We ran GGA-PBEsol on Cs2NaFeCl6 double perovskite (space group Fm-3m) (+2.25% shear strain between [001] and [110]) and found that its maximum atom-resolved spin moment is 3.899 Bohr magnetons, its strain-induced change in total energy is 0.490 meV per atom and its τ is 0.257 GPa. Experimentally, unstrained Cs2NaFeCl6 (Fm-3m) has an ordered moment of 3.4 μB (for Fe, 1.5 K, neutron powder diffraction).
When ilmenite nickel titanate is calculated with r²SCAN+rVV10 (remark: not the ground state), the maximum atom-resolved spin moment is 1.653 Bohr magnetons. When NiTiO3 (R-3) is measured, the ordered moment is 2.25 μB (for Ni).
We ran LDA on TiAgF6 (space group P-1) (+0.5% biaxial strain in the (001) plane) and found that its maximum atom-resolved spin moment is 0.567 Bohr magnetons.
When NiCN2 (space group Cmcm) is calculated with LDA, the maximum atom-resolved spin moment is 0.672 Bohr magnetons.
We ran TASK on MnCu₂GeS₂Te₂ (space group Fmm2) and found that its maximum atom-resolved spin moment is 4.465 Bohr magnetons.
When AgCo₂Zr₂ (space group C2/m) is calculated with r²SCAN (remark: doubtful: two programs disagree under PBEsol), the maximum atom-resolved spin moment is 0.929 Bohr magnetons.
When CuRb₂Br₃Cl (space group Amm2) (in the Rb₂AgBr₃Cl lattice) is calculated with HSE, the maximum atom-resolved spin moment is 0.560 Bohr magnetons.
We ran optB88-vdW on AlRuCl₆ (space group R-3m) (remark: not the ground state) and found that its maximum atom-resolved spin moment is 0.754 Bohr magnetons.
We ran HLE17 on WTiS₂Te₂ (space group P-6m2) and found that its maximum atom-resolved spin moment is 0.204 Bohr magnetons.
We ran SOGGA on SnCoLi₂O₄ (space group P2/m) and found that its maximum atom-resolved spin moment is 2.549 Bohr magnetons.
When SnNiF₆ (space group R-3) (external pressure of 10 GPa) is calculated with HSEsol, the maximum atom-resolved spin moment is 1.783 Bohr magnetons.
When PtMnCl₆ (space group R-3) is calculated with LDA+U, the maximum atom-resolved spin moment is 4.567 Bohr magnetons.
We ran GGA-PBEsol on SnVO₄ (space group Cmmm) and found that its maximum atom-resolved spin moment is 0.852 Bohr magnetons.
We ran optB86b-vdW on VAlGaInAs₄ (space group Pm) (+2.4% [100] uniaxial strain) and found that its maximum atom-resolved spin moment is 1.836 Bohr magnetons, its strain-induced change in total energy is 2.938 meV per atom and its longitudinal stress in uniaxial tension (+) or compression (−) is 1.655 GPa.
When CsRb3Ni2O4 (space group Amm2) is calculated with r²SCAN50, the maximum atom-resolved spin moment is 1.686 Bohr magnetons and the alloy formation enthalpy from the I4/mmm parent compounds Cs₂NiO₂ and Rb₂NiO₂ is 8.618 meV per atom.
We ran r²SCAN on VInBiF6 (space group P3) and found that its maximum atom-resolved spin moment is 2.389 Bohr magnetons.